Calculated properties

Within HSE06 hybrid DFT, HfBaN2 [No. 129] is found to have a calculated energy gap of 2.24 eV. As measured, it has a band gap of 2.17 eV (polycrystal, optical absorption edge).
Within HSE06 hybrid DFT, Al2SiCN2 [No. 44] is found to have a calculated direct band gap of 3.46 eV.
Bi2TlAu3 [No. 187] was studied in r2SCAN with spin-orbit coupling, where its mean spin-splitting energy ⟨ΔE⟩ at EF (r²SCAN) equals 112 meV.
MgRb2GeBr6 [No. 164] was studied in HSE06 hybrid DFT, where its calculated direct band gap equals 4.13 eV.
IrKAs [No. 129] was studied in r2SCAN meta-GGA, where its volumetric mass density equals 5.91 g/cc, its decomposition energy ΔEd (compound minus competing phases) equals 13 meV atom⁻¹, its energy of cohesion equals 4.08 eV/atom and its DOS at EF equals 0.51 per eV per atom.
Within r2SCAN+rVV10, from the optical spectrum, TaHfB4 [No. 191] is found to have a Drude plasma frequency of 7.46 eV.
RhCa2Sr [No. 62] was studied in r2SCAN meta-GGA, where its formation enthalpy equals -0.25 eV/atom.
Within r2SCAN meta-GGA, YZr2TaO8 [I-42m] is found to have a volumetric mass density of 6.81 g/cc, a decomposition energy ΔEd (compound minus competing phases) of 41 meV atom⁻¹ and an energy of cohesion of 7.46 eV/atom.
LuCuSeS [P3m1] was studied in r2SCAN meta-GGA, where its electron effective mass in the lightest direction equals 0.519 m_e, its m*e along the heaviest axis equals 1.711 m_e, its electron density-of-states effective mass equals 1.949 m_e, its interband spacing to the next-higher band at the electron band edge equals 2.12 eV, its minimum eigenvalue of the hole effective-mass tensor equals 0.398 m_e and its highest hole effective mass in any crystal direction equals 1.095 m_e.
Within r2SCAN, from the Fermi surface, Ir2FeAl [Fm-3m] is found to have a mean plasma frequency of 4.46 eV.
MoNbTe2Se2 [No. 187] was studied in rev-vdW-DF2, where its formation enthalpy equals -0.57 eV/atom.
B2 YbZn [Pm-3m] was studied in r2SCAN meta-GGA, where its ρ(300 K) equals 11.7 μΩ cm.
BiNa3O4 [No. 13] was studied in r2SCAN+rVV10, where its magnetic moment equals 0.00 μ_B/atom.
Cu3KSe3 [No. 223] was studied in r2SCAN meta-GGA, where its calculated energy gap equals 0.00 eV.
NbNaO3 [No. 160] was studied in r2SCAN meta-GGA, where its volumetric mass density equals 4.37 g/cc, its decomposition energy ΔEd (compound minus competing phases) equals 23 meV atom⁻¹ and its energy of cohesion equals 5.92 eV/atom. In experiments on NbNaO3 (perovskite type), the density is 4.556 g/cm³ (X-ray cell volume).
Tc3NpC [No. 221] was studied in r2SCAN meta-GGA, where its formation enthalpy equals -0.11 eV/atom.
Ta3Ti2 [No. 166] was studied in r2SCAN+rVV10, where its formation enthalpy equals 0.07 eV/atom.
Within vdW-DF3-opt2, SnBiAsTe [P-3m1] is found to have a formation enthalpy of -0.11 eV/atom.
Within r2SCAN meta-GGA, Na4BN5 [No. 10] is found to have a formation enthalpy of -0.40 eV/atom.
Within r2SCAN meta-GGA, KAuS [Cmcm] (temperature: 300, carriers: holes, doping: 19) is found to have a hole mobility μh at 300 K along the second-highest-mobility axis (AMSET) of 2 cm²/Vs, a ratio of POP to total scattering rate for holes in the pristine crystal at T = 300 K of 99 %, an AMSET-calculated mobility at 300 K for a hole concentration of 10¹⁹ cm⁻³ of 8 cm²/Vs, a σ (p = 10¹⁹ cm⁻³, 300 K, AMSET) of 12 S/cm, a ZT_max (p-type, T = 300 K, κph assumed) of 0.12 and a valence-band deformation potential of 1.0 eV.
La2CI [P63/mmc] was studied in GGA-PBEsol, where its current spin polarization P (majority minus minority) equals 0.0 % and its intermediate plasma frequency ωp normalized to the smallest ωp equals 5.0.
Ba4KB3N6 [No. 229] (gap: G0W0) was studied in the Bethe-Salpeter equation (on r2SCAN's bands, from G0W0's gap), where its calculated optical gap (first bright exciton, based on the G₀W₀ band gap) equals 3.88 eV.
RbCl3 [No. 19] was studied in r2SCAN+rVV10, where its magnetic moment equals 0.00 μ_B/atom.
ZnNaP [No. 129] (temperature: 300, grain: 50) was studied in Boltzmann equation in PET-MAD, on a structure that the potential relaxed and DFT didn't, where its Tr(κL)/3 at 300 K (BTE, ML interatomic potential) equals 3.31 W/m·K, its BTE-calculated κ_latt in the direction of easiest heat flow at 300 K (ML interatomic potential) equals 3.86 W/m·K, its lowest directional lattice thermal conductivity at 300 K from the Boltzmann transport equation with a machine-learning interatomic potential equals 2.19 W/m·K, its κL,max/κL,min at 300 K (MLIP, BTE) equals 1.76, its isotropic average of κl at 300 K in the absence of isotopic disorder (MLFF-based Boltzmann transport calculation) equals 3.34 W/m·K and its avg. phonon linewidth/frequency (300 K, BTE, ML potential) equals 3.0 %.
Within r2SCAN meta-GGA, wurtzite LiF is found to have a modulus of rigidity (G) of 21.6 GPa and a modulus of elasticity of 57.8 GPa. Experimentally, LiF (Fm-3m) has a Young's modulus of 113 GPa (polycrystal, 298 K). Experimentally, LiF (cubic, Fm-3m) has a shear modulus of 48 GPa (polycrystal, 293 K).
Tl2K [No. 194] was studied in r2SCAN meta-GGA, where its width of the energy window where the principal components of Re ε differ in sign equals 0.00 eV, its metric chroma (C*) equals 5, its color coordinate L* equals 88, its color coordinate a* equals -1, its CIE b* equals 5 and its lowest of the three principal plasma energies equals 4.24 eV.
LuMgCd2 [Fm-3m] was studied in r2SCAN meta-GGA, where its r2SCAN resistivity of a square wire of width 8 nm at 300 K equals 20.1 μΩ cm.
Within r2SCAN meta-GGA, In3Pa [No. 221] is found to have a calculated energy gap of 0.00 eV.
LaRh6Be3Si [P-6m2] was studied in r2SCAN meta-GGA, where its volume per atom equals 13.7 A^3/atom.
Within r2SCAN meta-GGA, In3BS3 [No. 11] is found to have an electron band mass of 0.44 m_e.
KBrO3 [R3m] was studied in HSE06, of the electrons alone, at long wavelengths, where its Δn equals 0.122 and its refractive index equals 1.575. Experimentally, KBrO3 (R3m) has a refractive index of 1.678 (powder, at 589 nm, in the basal plane, grain immersion).
SrPb3O6 [R3] was studied in r2SCAN meta-GGA, where its static relative permittivity equals 27.3.